Zr<sub>6</sub>In<sub>2</sub>N (P4/mmm, #123), -1% axial strain in the [110] direction | r²SCAN | volume 20 Å³/atom
ZnSe (I-43m, #217) | PET-MAD-S 1.6 (machine-learned potential) | volume 29 Å³/atom; vs experimental value: ZnSe (F-43m): volume = 22.76 Å³/atom (diffraction)
ThZrTiO6 (Cm), -0.8% uniaxial strain along [100] | DD-RSH-CAM+SOC | computed smallest direct gap 6.493 eV
Pd<sub>12</sub>Sn<sub>3</sub>Sb (Fmm2, #42) | PBEsol | density 11.59 g/cm³ | mean distance to the nearest neighbour 2.768 Å | lattice constant a 9.189 Å | lattice constant b 11.41 Å | lattice constant c 9.591 Å | mean distance from the Pd site to its 12 nearest neighbours 2.814 Å
TaVSe4 (P2/m) | MS1 (remark: doubtful: it includes the strain energy of another functional's geometry) | formation energy -0.7 eV/atom
CaMg (Pm-3m, #221) | rSCAN | volume 32 Å³/atom
MnCoZrSi<sub>2</sub> (I-4m2, #119) | HSE06 (remark: doubtful: it includes the strain energy of another functional's geometry) | formation energy -0.5 eV/atom
Pd<sub>5</sub>Si (P-62m, #189) | r²SCAN | density of states within about 0.2 eV of the Fermi level 0.633 states/eV per atom